* InLi2O4Sc in I-4m2, #119, (100) surface plane, 6.4-Å-thick slab: DFT-PBEsol nearest-neighbor distance averaged over all atoms 2.085 Å, z_max − z_min of the slab's atomic positions 4.605 Å, minimum atomic pair distance r_min 2.015 Å
* AgCl6CsKSb in F-43m, #216: DFT-PBEsol (remark: doubtful: it includes the strain energy of another functional's geometry) enthalpy of mixing ΔH_mix from the Fm-3m end members Cs2AgSbCl6 and K2AgSbCl6 0.393 meV atom⁻¹
* FeCrSi2 in P21: DFT-PBEsol ΔEf -0.49 eV per atom
* HfN5Ti4 in Immm, #71, (001) surface plane, 7.6-Å-thick slab: DFT-PBEsol nearest-neighbor distance averaged over all atoms 2.016 Å, z_max − z_min of the slab's atomic positions 6.007 Å, minimum atomic pair distance r_min 1.976 Å
* Al5As6Ga in Cm, #8, Ga_Al× center (site 2 of 5), 36-atom cell, μi = μi(pure element): PET-OMat-S (machine-learned potential) formation energy 0.31 eV
* BiGe2Sb3Te8 in Pm, #6, V_Sb× center (next to 3 Sb and 3 Te), periodic cell with 28 atoms: DFT-PBEsol mean outward relaxation of the nearest neighbours around the defect -0.135 Å, maximum host-atom displacement 0.303 Å
* hafnium diselenide, atomically thin sheet: DFT-PBE a-axis length 3.770 Å, nearest-neighbor distance averaged over all atoms 2.688 Å, height difference Δz between the highest and lowest atoms 3.154 Å, average distance from Se to its 3 nearest neighbors 2.688 Å
* CsGa2RbS4 in C2, #5: PBE+D4 (remark: doubtful: it includes the strain energy of another functional's geometry) ΔEf -1.11 eV per atom
* N4Nb2TiV in P-3m1, #164, v_V× center, 32-atom cell, μi = μi(pure element): DFT-PBE (remark: doubtful: it includes the strain energy of another functional's geometry) formation energy 2.44 eV
* CInMgZr in P-6m2, #187, Mg_In× center (next to 6 In and 6 Zr), periodic cell with 32 atoms: DFT-r2SCAN mean outward relaxation of the nearest neighbours around the defect 0.013 Å, maximum host-atom displacement 0.033 Å
* SrSi6N8 in Imm2, O substituting for N (site 3 of 3), 1 in 16: PBE0@PBE calculated widest gap in the density of states around EF 2.881 eV, calculated E_LUMO − E_HOMO 1.698 eV, total magnetic moment per cell 1 Bohr magnetons, maximum local spin moment 0.122 Bohr magnetons; vs experiment: undoped SrSi6N8 (Imm2): band gap = 3.6 eV (powder, diffuse reflectance edge)
* GeHf2O8Sn in Immm, #71: SevenNet-0+D3(BJ) (machine-learned potential) atomic volume 11.7 A^3/atom
* FMnO in Pnma, #62, atomically thin sheet, layer number N = 1: rev-vdW-DF2 work function φ 6.71 eV
* GaIn5Se3Te3, atomically thin sheet: DFT-PBEsol VBM depth below vacuum 5.62 eV
* lanthanum copper oxyselenide in P4/nmm, #129, S_Se center, 1 out of 8: DFT-PBE a-axis length 4.067 Å, cell parameter along the c axis 8.811 Å, doped-site bond distance d_avg, averaged over the 4 nearest neighbours 2.391 Å, relative change in mean atomic volume -0.861 %
* cadmium metastannate in C2/m, #12: DFT-PBE average distance from Cd to its 4 nearest neighbors 2.243 Å
* Au6Cu in R-3m, #166: EAM (force field) (remark: without LO-TO splitting) ω_max(Γ) 227 cm⁻¹
* hcp lead in P63/mmc, #194, (0001) surface plane, 8.8-Å-thick slab: DFT (LDA) work function φ 4.32 eV; vs experiment: Pb (Fm-3m): work function = 3.94 eV (contact potential)
* AlTe4V in P2/m, #10: DFT (LDA) N(E) within ~0.2 eV of EF 0.663 states/eV per atom, spin polarization near EF 11.97 %, maximum local spin moment 0.330 Bohr magnetons
* RuSi2 in Fm-3m, #225: DFT-PBE atomic volume 15.2 A^3/atom
* barium zirconate in Imma, #74: DFT-PBE ΔEf -3.29 eV per atom; vs experiment: BaZrO3 (Pm-3m): formation enthalpy = -1779.5 kJ/mol (298 K)
* C2TaV in P4/mmm, #123, (110) surface plane, 4.3-Å-thick slab: revPBE+SOC calculated E_gap 0.00 eV
* CuPSiZr in P4/nmm, #129, (100) surface plane, 3.6-Å-thick slab: WC γ_surf 1.92 J m⁻²
* N2NbTa in P-6m2, #187, B_i× center, periodic cell with 36 atoms: DFT-PBEsol (remark: doubtful) N(E) within ~0.4 eV of EF 0.198 states/eV per atom